Task: estimate the DFT (PBEsol) result for CaMg2Hf9N3 in P-3m1.
Answer: V/N 18 A^3/atom

Task: estimate the PET-OMat-S+D3(BJ) (machine-learned potential) result for rock-salt RbF in Fm-3m (-1% uniaxial strain along [110]).
Answer: V/N 23 A^3/atom
As measured, unstrained RbF (Fm-3m) has a volume of 22.43 Å³/atom (diffraction).

Q: What does CHGNet 0.3.0 (machine-learned potential) give for double perovskite Ca3WO6 (under uniaxial strain of -1.2% in the [100] direction)?
A: The V/N is 13 A^3/atom.
Measurements on unstrained Ca3WO6 (P21/c) find a volume of 12.91 Å³/atom (diffraction).

Q: What does HSE06 hybrid DFT give for CuGaSi2O6 in No. 146 ((0001) in-plane biaxial strain of +2%)?
A: The V/N is 9 A^3/atom.

Q: What does PET-OMat-S (machine-learned potential) give for intermetallic Hf4AgIn3 in No. 139 ((100) in-plane biaxial strain of +1%)?
A: The V/N is 21 A^3/atom.

Task: estimate the r2SCAN meta-GGA result for HfWO4 (hafnium tungsten oxide) in No. 119.
Answer: V/N 12 A^3/atom

Q: What does MACE-MPA-0 (machine-learned potential) give for BaScPd2Sb2 in P-3m1?
A: The V/N is 25 A^3/atom.

Task: estimate the HSE06 hybrid DFT result for BaAg2ZnSb (barium silver zinc antimonide) in No. 44.
Answer: V/N 26 A^3/atom

Q: What does r2SCAN meta-GGA give for intermetallic Al5Zn in No. 51?
A: The V/N is 16 A^3/atom.

Task: estimate the r2SCAN meta-GGA result for ZrTi2VC4 (zirconium titanium vanadium carbide) in No. 12 ((001) in-plane biaxial strain of -1.2%).
Answer: V/N 10 A^3/atom

Q: What does MACE-MPA-0 (machine-learned potential) give for Cu9Ni2Au in P4/mmm?
A: The V/N is 12 A^3/atom.

Task: estimate the PET-OMat-S (machine-learned potential) result for In2AlPAs2 in No. 44.
Answer: V/N 26 A^3/atom